With r²SCAN, we obtain for cubic Co₂MnGe (210) (space group Fm3̄m) a surface energy of 2.22 J/m2.
Calculations on a neutral iodine-site vacancy (V_I) in cubic K₈PdI₆ (space group Fm3̄m) (I-rich) with r²SCAN+rVV10 yield a defect formation energy of 3.67 eV.
With RPBE, we obtain for orthorhombic CsNi₂₀N₄ (space group Cmmm) (remark: on (010)) a double layer's capacitance in RPBE of 8.9 μF/cm² and a potential of zero charge in RPBE of -2.00 V.
With r²SCAN, we obtain for orthorhombic AcRhSi₃ (space group Cmmm) a volume of 20.4 Å³/atom.
With r²SCAN+rVV10, we obtain for trigonal Be₄TeSe₃ (101̄1) (space group P3m1) (remark: may be polar) a surface energy of 0.63 J/m2.
Calculations on Eu6Cu22Cd (space group Fm-3m) with r²SCAN yield a computed band gap of 0.00 eV.
With r²SCAN, we obtain for tetragonal CaPdZnSi₂ (103) (space group I4̄m2) a surface energy of 1.18 J/m2.
With r²SCAN+rVV10, we obtain for triclinic KS₆ (space group P1) a density of 2.00 g/cm³, an energy above competing phases of 32 meV/atom and a cohesive energy of 3.10 eV/atom.
With PBEsol ΔSCF, scaled to measurement, we obtain for Li4BaSrCaSi2N6 (space group C2) an estimated energy of Ce³⁺'s lowest 4f-5d absorption of 2.41 eV.
With r²SCAN, we obtain for Dy2Mn2O7 (space group Fd-3m) (remark: 4f moments left out) a largest atomic moment of 2.58 μB, a magnetisation of 0.58 T and a lead of parallel spins over the best other order of 1 meV per magnetic atom.
Calculations on tetragonal Ta₃WNi₂N (213) (space group I4₁/amd) (no spin) with r²SCAN yield a surface energy of 3.14 J/m2.
Calculations on the (10-17) surface of RhZr2N2Se2 (space group R-3m) with r²SCAN yield a surface energy of 0.77 J/m2.
Calculations on monoclinic Ba₈GdZrTi₅TaO₂₄ (space group Cm) with r²SCAN yield a volume of 13.9 Å³/atom.
Calculations on the (10-1) surface of Nb2VSe4 (space group P21/m) (slab: large) with r²SCAN yield an adsorption energy of H by r2SCAN of -1.06 eV.
Calculations on trigonal Sn₂GeO₆ (space group P321) with HSE yield a computed band gap of 3.46 eV.
Calculations on cubic RhZnSb (space group F4̄3m) with r²SCAN yield a density of 8.59 g/cm³, an energy above competing phases of 108 meV/atom, a cohesive energy of 3.51 eV/atom and a states at Fermi level of 0.49 per eV per atom.